First-principles data

Calculations on titanium cluster containing 5 atoms, supported on copper(100) (lowest-energy flat-lying configuration) with r²SCAN+rVV10 yield a shortest Ti-Ti distance in the cluster of 2.58 Å, a shortest distance to a surface Cu atom of 2.50 Å, a Bader charge transfer from the cluster to the support (positive when the cluster loses electrons) of 3.14 e, a Hirshfeld-partitioned net spin moment on the supported cluster of 3.3 μ_B and an adhesion energy from a single-point free-cluster reference at the supported geometry (positive if bound) of 12.97 eV. Calculations on the monoanion [VOF₃(OH)(H₂O)]⁻ in water solution (distorted octahedral structure, 2S + 1 = 1) with ωB97M-V/SMD//B3LYP-D4 with no outer waters yield an IAO charge on V of 1.58 e, a mean q_IAO per F ligand of -0.60 e, an O(oxo) IAO charge of -0.47 e, an IAO partial charge of the OH ligand of -0.39 e, a sum of IAO atomic charges over the coordinated water molecule of 0.07 e and a net atomic charge of the most positive H from IAO population analysis of 0.419 e. Calculations on initially bare MgO(100), after adsorbing 11.4 HF per nm² (1.41 nm² cell) with RPBE//r²SCAN+rVV10 (remark: a rebuilt layer, which a real surface needn't reach) yield a surface-modification-induced change in vacuum level relative to the electrostatic potential at the slab center of 0.09 eV. With rev-vdW-DF2, we obtain for the bond scission of adsorbed BF₃ that gives BF₂* and F* on rhodium (211) (remark: not checked against measurements) a ΔE_rxn (species adsorbed separately) of 0.27 eV. Calculations on SiMe3(NHSiMe3) adsorbed on TiN(111), with a full layer of NH in the places of the next N (non-dissociative adsorption, θ = 0.68 nm⁻²) with r²SCAN+rVV10 (remark: an idealized termination) yield a q_ads (Bader, net) of -0.01 e and an adsorbate-induced work function change of 0.16 eV. With r²SCAN on HSE06 geometries, we obtain for the Zn-Si pair (Zn_Ga–Si_Ga) in ZnGaInO₄ [P2/m] (Ga and Zn ordered in rows, charge +1, spin 1/2, about C1 symmetry, nucleus: Zn with 5 O at 1.95 to 2.17 Å, part of the defect, 2.15 Å from the atom with the most spin) an atomic spin population (Voronoi partitioning) of 0.002 electrons. When AgSc (Pm-3m) is measured, a = 3.412 Å (experimental lattice constant quoted from earlier work). With r2SCAN, we obtain for B2 AgSc an a of 3.4156 Å. Calculations on PF* on the Si-terminated hexagonal MoSi₂(101̄1) surface with rev-vdW-DF2 yield a total net Bader charge summed over the adsorbate atoms of -0.71 e, a ΔΦ (after minus before adsorption) at one adsorbate per 1.07 nm² of 0.06 eV and a highest harmonic wavenumber of the adsorbate of 731 cm-1. Calculations on a C atom (bonded to 3 H and N; one of 4 alike) of intact adsorbed SiMe2(NMe2)2 on dehydrated amorphous SiO₂ with strained, exposed Si sites and 1.4 free OH/nm² (0.69 nm⁻² coverage) with r²SCAN on r²SCAN+rVV10 geometries (remark: one small patch, and a learned potential made the glass; the surface is metastable, as it has a lower form) yield a C Bader charge (ground state) of 0.26 e, a final-state Bader charge of C, including the core-hole charge of -0.78 e, a Bader electrons gained by the adsorbate upon core-hole creation (overestimates the charge transfer) of 0.09 and a range (max − min) of C 1s shifts over like atoms in the initial-state approximation of 0.25 eV. Calculations on a neutral Cl atom interacting with a neutral Mn atom in vacuum (lowest electronic state found, relative to the separated-atom limit) with scalar-relativistic CCSD(T) (remark: not checked against measurements) yield an interaction energy ΔE_int at 0.5 Å of 852.0 eV, an interaction energy ΔE_int at 0.6 Å of 498.2 eV, an interaction energy ΔE_int at 0.7 Å of 293.3 eV, an interaction energy ΔE_int at 0.8 Å of 169.3 eV, an interaction energy ΔE_int at 0.9 Å of 102.3 eV and an interaction energy ΔE_int at 1 Å of 66.04 eV. With scalar-relativistic ωB97M-V, we obtain for a neutral Zn atom interacting with a neutral Ag atom in vacuum (b = 0 trajectory on the lowest electronic state found, as a function of relative translational energy) (remark: not checked against measurements) a minimum interatomic separation R_min in a collision at 1000 eV of 0.619 Å and a minimum interatomic separation R_min in a collision at 3000 eV of 0.4484 Å. Calculations on an intermediate of the gas-phase ligand exchange Ni(EtCp)2 + AlH3 → NiH(EtCp) + AlH2(EtCp) (total spin 1, having the pre-existing bonds as well as the new ones) with ωB97X-D3(BJ) yield a length of the Ni–C bond that is cleaved in the reaction of 2.20 Å, a Mayer bond order of the Ni–C bond broken in the reaction of 0.82, a length of the Al–H bond that is cleaved in the reaction of 1.65 Å, a Mayer bond order of the Al–H bond broken in the reaction of 0.59, a nickel–hydrogen distance for the bond that the reaction forms of 1.64 Å and a Mayer bond order of the Ni–H bond formed in the reaction of 0.41. Calculations on wurtzite-type AlN with yttrium on 8.33% of the cation sites, filling adjoining basal planes sequentially (σ = 0, Al₄₄Y₄N₄₈ supercell, monodomain) with PBEsol (remark: the same calculation in r2SCAN+rVV10 missed its lab check) yield a piezoelectric tensor component d33 of 7.7 pm/V, a piezoelectric tensor component d31 of -3.2 pm/V, a piezoelectric tensor component d15 of -4.7 pm/V and a d33,f (clamped film, along c) of 5.33 pm/V. Calculations on a neutral Cl atom interacting with a neutral Cs atom in vacuum (unrestricted formalism, lowest electronic state obtained) with scalar-relativistic r²SCAN (remark: spin-contaminated, so the true ground state's may differ) yield a N↑ − N↓ at 0.3 Å separation of 2. Calculations on the aqueous etch step in which HF breaks the Si-N bond of SiF₂-NH in silicon nitride modeled as the ring cluster SiF₂NH(SiH₂NH)₂ (with 3 extra explicit water molecules and 1 M etchant, via an associative route) with ωB97M-V/C-PCM//B3LYP-D4 (remark: this method missed its lab check; the change with temperature is unreliable; ωB97M-V's Si-N barriers are far below those from measured etch rates) yield a log10 of the Eyring rate constant per bond (s⁻¹) at 80 °C and 1 M etchant of 2.9. Calculations on the gas-phase dissociation BMe(NEt2) → BMe + NEt2 with r²SCAN-D4//ωB97X-D3(BJ) (remark: not checked against measurements) yield a D_0 of 4.28 eV.